DFT results

Task: estimate the r2SCAN meta-GGA result for CdZn<sub>3</sub>SSe<sub>3</sub> (space group Cm).
Answer: lowest optical phonon at the zone centre (negative if imaginary) 43.67 cm⁻¹

Task: estimate the r2SCAN meta-GGA result for Hf<sub>2</sub>RuCu (space group Fm-3m) (uniaxial strain ε = +0.8% along [110]).
Answer: volume 16.9 Å³/atom

Task: estimate the DFT-LDA result for Mg2Hg2Se3Te (space group P3m1) (+2% biaxial strain in the (0001) plane, other dimensions held).
Answer: energy relative to the unstrained cell 7.495 meV/atom and mean in-plane stress, positive in tension 2.009 GPa

Q: What does PET-OMat-S (machine-learned potential) give for CdTlAsSe (space group R3m)?
A: The elastic constant C44 is 13.85 GPa, the Poisson's ratio (Hill average) is 0.320, the longitudinal speed of sound in a polycrystal is 3.136 km/s, the transverse speed of sound in a polycrystal is 1.614 km/s and the elastic Debye temperature is 170.9 K.

Q: What does HSE06 hybrid DFT give for LaY<sub>3</sub>C<sub>8</sub> (space group Immm)?
A: The theoretical band gap is 0.00 eV.

Task: estimate the DFT (PBEsol) result for CsKH<sub>2</sub>S<sub>2</sub> (space group Pm) (under biaxial strain of -1% in the (100) plane).
Answer: energy relative to the unstrained cell 0.417 meV/atom and mean in-plane stress, positive in tension -0.231 GPa

Task: estimate the HSE06 hybrid DFT result for AgTeO (space group P1) (-3% equibiaxial strain in (001), other strain components zero).
Answer: theoretical band gap 0.84 eV

Task: estimate the MS-B86bl result for SrSnSe<sub>2</sub> (space group R-3m).
Answer: electron effective mass 0.24 m_e

Q: What does PET-OMat-S (machine-learned potential) give for Ga<sub>3</sub>PAsSb (space group C222)?
A: The bulk modulus is 57 GPa.

Task: estimate the GW (G0W0 from HSE06) result for KTlS3 (space group Cmc21).
Answer: theoretical band gap 2.26 eV

Q: What does BEEF-vdW give for LiIn<sub>2</sub>AsTe<sub>2</sub> (space group I-4m2)?
A: The elastic Debye temperature is 179.4 K.

Q: What does r2SCAN meta-GGA give for CsRbTe (space group F-43m)?
A: The density is 3.399 g/cm³, the mean distance to the nearest neighbour is 3.801 Å, the lattice constant a is 8.777 Å and the shortest distance from Rb to another atom is 3.801 Å.

Task: estimate the DFT-LDA result for Cs2PbSb2 (space group Ibam).
Answer: theoretical smallest direct gap 0.424 eV

Task: estimate the HSE06 hybrid DFT result for PbZn<sub>3</sub>S<sub>4</sub> (space group P-43m) (in the HgZn<sub>3</sub>S<sub>4</sub> lattice).
Answer: theoretical band gap 1.56 eV

Task: estimate the HSE06 hybrid DFT result for CsCaP (space group P4/nmm) (P = 4 GPa).
Answer: theoretical band gap 2.26 eV

Q: What does DFT (PBEsol) give for PtAu<sub>5</sub> (space group Cmmm) (-3.6% equibiaxial strain in (100), other strain components zero)?
A: The lowest optical phonon at the zone centre (negative if imaginary) is 91.69 cm⁻¹.

Task: estimate the DFT (PBEsol) result for Zn4STe3 (space group P3m1).
Answer: lowest optical phonon at the zone centre (negative if imaginary) 33.82 cm⁻¹

Task: estimate the HSE06 hybrid DFT result for Hf<sub>2</sub>WSSe<sub>5</sub> (space group P3m1).
Answer: theoretical band gap 0.00 eV

Task: estimate the r²SCAN+D3(BJ) result for CsHO (space group Cmc21) (+3% biaxial strain in the (001) plane, other dimensions held).
Answer: energy relative to the unstrained cell 4.823 meV/atom and mean in-plane stress, positive in tension 1.291 GPa

Task: estimate the BEEF-vdW result for AlGa3N3As (space group Cm) (on the lattice of AlGa3N3P).
Answer: theoretical band gap 0.00 eV

Task: estimate the HSE06 hybrid DFT result for stannite-type CZGS (ε_[001] = +0.8%, uniaxial).
Answer: lowest optical phonon at the zone centre (negative if imaginary) 82.19 cm⁻¹

Task: estimate the r2SCAN meta-GGA result for Mg3N2 (space group P-3m1).
Answer: density 2.931 g/cm³, mean distance to the nearest neighbour 2.121 Å, lattice constant a 3.416 Å, lattice constant c 5.659 Å and mean distance from the Mg site to its first shell of neighbours 2.229 Å
Experiment gives Mg3N2 (cubic, Ia-3) a density of 2.71 g/cm³ (298 K).

Task: estimate the r2SCAN meta-GGA result for Cs2SeI4 (space group I4/mmm) (-1.5% biaxial strain in the (001) plane).
Answer: volume 51.9 Å³/atom

Task: estimate the Stillinger-Weber (force field) result for Cd<sub>2</sub>Hg<sub>2</sub>SeTe<sub>3</sub> (space group R3m).
Answer: bulk modulus 45 GPa

Q: What does SOGGA give for Cu<sub>2</sub>CdGeS<sub>2</sub>Te<sub>2</sub> (space group C2)?
A: The volume is 23.0 Å³/atom.

Task: estimate the r2SCAN meta-GGA result for RbSnInBr<sub>4</sub>Cl<sub>2</sub> (space group C2) (under biaxial strain of -2.4% in the (001) plane) (remark: without LO-TO splitting).
Answer: highest zone-center phonon 240 cm-1

Task: estimate the r2SCAN meta-GGA result for cassiterite (SnO<sub>2</sub>) (uniaxial strain ε = -1.2% along [100]).
Answer: lowest optical phonon at the zone centre (negative if imaginary) 118.3 cm⁻¹, mean lattice thermal conductivity at 300 K 44.14 W/(m K), lattice thermal conductivity across the c axis at 300 K 37.70 W/(m K), lattice thermal conductivity along the c axis at 300 K 57.03 W/(m K) and mean lattice thermal conductivity at 300 K with a single isotope of each element 46.62 W/(m K)
As measured, unstrained SnO2 (P42/mnm) has a thermal conductivity of 30.3 W/(m K) (ceramic, 311 K, 98% SnO2, bulk density 6.62 g/cm3) and a thermal conductivity of 98 W/(m K) (along c, 300 K). As measured, unstrained SnO2 (rutile, P42/mnm) has a thermal conductivity of 55 W/(m K) (in the basal plane).

Task: estimate the HSE06 hybrid DFT result for Nb<sub>4</sub>Co<sub>4</sub>Ga<sub>2</sub>BiSb (space group I-4).
Answer: volume 16.4 Å³/atom

Q: What does optB88-vdW give for HfCuGa (space group P-6m2)?
A: The density of states within about 0.2 eV of the Fermi level is 0.332 states/eV per atom.

Q: What does LDA (VWN)+SOC give for TiRh<sub>2</sub>Li (space group P4/mmm) (in the TiRh<sub>2</sub>Zn lattice)?
A: The density of states within about 0.2 eV of the Fermi level is 0.449 states/eV per atom and the mean Fermi velocity is 5.306 10⁵ m/s.

Task: estimate the HSE06 hybrid DFT result for α-Mg<sub>2</sub>C<sub>3</sub> (under biaxial strain of -3.6% in the (001) plane).
Answer: theoretical smallest direct gap 3.797 eV, energy relative to the unstrained cell 20.70 meV/atom and mean in-plane stress, positive in tension -7.132 GPa

Task: estimate the r2SCAN meta-GGA result for HfPd<sub>3</sub>Zn<sub>2</sub> (space group P4/mmm).
Answer: density of states within about 0.2 eV of the Fermi level 0.397 states/eV per atom, Drude plasma energy (mean over directions) 5.508 eV, Drude plasma energy (in the basal plane) 6.018 eV, Drude plasma energy (along c) 4.313 eV, resistivity times mean free path, ρλ (mean over directions) 11.39 10⁻¹⁶ Ω m² and resistivity times mean free path, ρλ (in the basal plane) 9.580 10⁻¹⁶ Ω m²